DFT results

Task: estimate the PBEsol result for cubic K4SnTe4 (P-43m, No. 215) (remark: doubtful).
Answer: electron band mass 0.43 m₀

Q: What does PBEsol give for Ti2CSn MAX phase?
A: The lowest optical-branch frequency at the BZ center (negative for an imaginary mode) is 70.74 1/cm.

Task: estimate the PBE result for GdAlO3 (R-3c) (+3% uniaxial strain along [1-100]).
Answer: largest local magnetic moment (spin contribution) 6.780 Bohr magnetons
Measurements on unstrained GdAlO3 (Pnma) find an ordered moment of 6.1 μB (for Gd, below 0.83 of the Néel temperature, neutron diffraction).

Task: estimate the LDA result for proustite (Ag3AsS3).
Answer: computed band gap Eg 0.78 eV
In experiments on Ag3AsS3 (R3c), the band gap is 1.85 eV (proustite, powder, diffuse reflectance spectroscopy).

Task: estimate the AM05 result for tetragonal CuInGeSe4 (I-4, No. 82) (biaxially strained by -1% in the (001) plane).
Answer: volume 25.3 Å3/atom

Q: What does LDA give for monoclinic Bi2FeAlO6 (C2/m, No. 12) (remark: doubtful)?
A: The magnetic moment is 0.24 μ_B/atom.

Task: estimate the MACE-MPA-0 (machine-learned potential) result for cubic AgZn2Sn (F-43m, No. 216).
Answer: E_f 0.15 eV per atom

Task: estimate the PBE result for tetragonal ordered Ge0.25Si0.75O2 (P-4m2, No. 115) (remark: doubtful).
Answer: hole effective mass mh* harmonically averaged over directions 1.868 m₀

Q: What does r2SCAN give for K2MgCrF6 (I4/mmm)?
A: The magnetic moment is 0.40 μ_B/atom.

Q: What does HSE06@PBE give for AlIn3O6 (R3) (-3% biaxial strain in the (10-10) plane, other dimensions held)?
A: The computed band gap Eg is 3.44 eV.

Q: What does r2SCAN give for monoclinic Cu2SnS3 (Cm, No. 8) (+2% strain along [100], no Poisson relaxation)?
A: The DOS near EF (about ±0.4 eV) is 0.341 states/eV per atom, the strain energy per atom is 2.204 meV/atom and the uniaxial tensile stress (negative in compression) is 1.953 GPa.

Q: What does optB86b-vdW give for trigonal GeZn2O3 (P3m1, No. 156)?
A: The computed band gap Eg is 0.47 eV.

Task: estimate the LDA result for orthorhombic ordered AlP0.75As0.25 (Amm2, No. 38) (biaxially strained by -1.2% in the (001) plane).
Answer: lowest optical-branch frequency at the BZ center (negative for an imaginary mode) 78.38 1/cm

Q: What does HSE06 give for LaScO3 (P3m1)?
A: The computed band gap Eg is 5.20 eV.
Experiment gives LaScO3 (Pnma) a band gap of 6.0 eV (onset of optical conductivity).

Q: What does GFN1-xTB (tight binding) give for cubic SnC7 (P-43m, No. 215)?
A: The lowest optical-branch frequency at the BZ center (negative for an imaginary mode) is 294.3 1/cm.

Q: What does optB86b-vdW give for monoclinic Ta2TiVC4 (C2/m, No. 12) (remark: doubtful: it includes the strain energy of another functional's geometry)?
A: The E_f is -0.73 eV per atom.

Q: What does PBE give for orthorhombic CoAuAg2 (Pmm2, No. 25) (remark: doubtful)?
A: The ⟨vF⟩ is 2.517 10⁵ m/s.

Q: What does PBEsol give for Al4SnO8 (C2/m) (+1.5% biaxial strain in the (001) plane)?
A: The lattice parameter along the a axis is 11.85 Å, the b-axis length is 3.053 Å, the unit-cell parameter c is 9.338 Å, the calculated density is 4.176 g/cm^3, the mean nearest-neighbour (NN) spacing is 1.835 Å and the smallest first-neighbour distance of aluminum is 1.773 Å.

Task: estimate the PBEsol result for cubic Mg2AlTaO6 (Fm-3m, No. 225).
Answer: lattice parameter along the a axis 7.574 Å, calculated density 5.390 g/cm^3 and mean nearest-neighbour (NN) spacing 2.018 Å

Q: What does SevenNet-0 (machine-learned potential) give for tetragonal ScCuCo2S4 (P4/mmm, No. 123) (remark: doubtful: it relaxed to a cell whose proportions differ from the given one's by over 8%)?
A: The lowest optical-branch frequency at the BZ center (negative for an imaginary mode) is -117.7 1/cm.

Q: What does rev-vdW-DF2 give for ScBN2 (Amm2)?
A: The E_f is -0.95 eV per atom.

Task: estimate the PBE result for monoclinic Pt3Cd3Sn2 (Pm, No. 6) (+3% strain applied along the [001] axis).
Answer: volume 21.0 Å3/atom

Q: What does PBE give for ScAlN2 (P-3m1)?
A: The lattice parameter along the a axis is 3.046 Å, the unit-cell parameter c is 14.93 Å, the calculated density is 4.149 g/cm^3, the mean nearest-neighbour (NN) spacing is 2.143 Å and the min. NN distance for Al is 2.090 Å.

Task: estimate the PBEsol result for trigonal ordered Ge0.875Si0.125 (P3m1, No. 156).
Answer: volume 23.3 Å3/atom

Task: estimate the SevenNet-l3i5 (machine-learned potential) result for monoclinic MoReC2S2 (P2/m, No. 10).
Answer: bulk elastic modulus 191 GPa

Q: What does PBEsol give for W6AlSiC4 (P-6m2) (-2% uniaxial strain along [1-100])?
A: The lattice parameter along the a axis is 3.023 Å, the unit-cell parameter c is 18.00 Å, the calculated density is 13.88 g/cm^3, the mean nearest-neighbour (NN) spacing is 2.206 Å, the smallest first-neighbour distance of tungsten is 2.080 Å and the longest W–neighbour distance in the first coordination sphere is 2.195 Å.

Q: What does PBE+D3(BJ) give for hexagonal TaWSe4 (P-6m2, No. 187) (biaxially strained by +0.5% in the (0001) plane)?
A: The DOS near EF (about ±0.2 eV) is 0.417 states/eV per atom, the strain energy per atom is 0.586 meV/atom and the ⟨σ∥⟩ (tension positive) is 1.077 GPa.

Task: estimate the r2SCAN+D3(BJ) result for trigonal ZrSeS (P3m1, No. 156).
Answer: volume 24.4 Å3/atom

Task: estimate the PBEsol result for orthorhombic Hf2ZrNbN4 (Cmmm, No. 65) (-3% strain applied along the [001] axis).
Answer: volume 11.1 Å3/atom

Q: What does MACE-MPA-0 (machine-learned potential) give for monoclinic TaNbCN (Cm, No. 8)?
A: The lowest optical-branch frequency at the BZ center (negative for an imaginary mode) is 98.22 1/cm.

Task: estimate the PET-OMat-S (machine-learned potential) result for PbHgZn2Te4 (Cm).
Answer: E_f -0.30 eV per atom

Task: estimate the LDA result for tetragonal TiSe2 (P42/nmc, No. 137) (at a pressure of 4 GPa).
Answer: volume 19.3 Å3/atom
In the lab, TiSe2 (P-3m1) at ambient pressure shows a volume of 21.80 Å³/atom (diffraction).